1. K3OI in Pm-3m: WC calculated band gap 1.13 eV
2. ceria (CeO2) in Fm-3m, +0.75% biaxial strain in the (001) plane: WC (remark: doubtful) mean electron mass 3.35 electron masses
3. B20 CoSi in P213, at 4.5 GPa: PET-OMAD-S (machine-learned potential) (remark: without LO-TO splitting) top optical phonon 449 cm⁻¹ [measured: CoSi (B20 cubic, P213) at ambient pressure: highest zone-centre phonon = 423.4 cm⁻¹ (single crystal, 40 K, inelastic neutron scattering)]
4. rock salt PbSe: HSE06@PBE calculated band gap 0.63 eV [measured: band gap = 0.27 eV (halite)]
5. body-centered cubic Re: GGA-PBEsol density 21.05 g/cm³, mean distance to the nearest neighbour 2.672 Å, lattice constant a 3.086 Å, shortest distance from Re to another atom 2.672 Å [measured: Re (P63/mmc): density = 21.1 g/cm³ (at STP)]
6. rock salt ScN in Fm-3m: GGA-PBEsol density of states within about 0.4 eV of the Fermi level 0.040 states/eV per atom
7. WC-type MoP, +0.8% uniaxial strain along [0001]: GGA-PBEsol mean transverse strain -0.261 %
8. NaCl-type HfC: PET-MAD-S 1.6 (machine-learned potential) (remark: without LO-TO splitting) top optical phonon 411 cm⁻¹
9. famatinite-type InGa3P4 in I-42m: HSE06@PBE calculated band gap 2.15 eV
10. Pt2Ge3 in P-3m1: GGA-PBEsol (remark: without LO-TO splitting) top optical phonon 201 cm⁻¹
11. rock salt CsCl in Fm-3m: GGA-PBEsol bulk modulus 15 GPa [measured: CsCl (cesium chloride, Pm-3m): bulk modulus = 18.27 GPa (single crystal, from stiffness constants)]
12. 2H-MoSSe, -1% biaxial strain in the (0001) plane: rev-vdW-DF2 (remark: without LO-TO splitting) top optical phonon 434 cm⁻¹ [measured: MoSSe (P3m1): highest zone-centre phonon = 442 cm⁻¹ (film, 1 layer, 10 K, Raman)]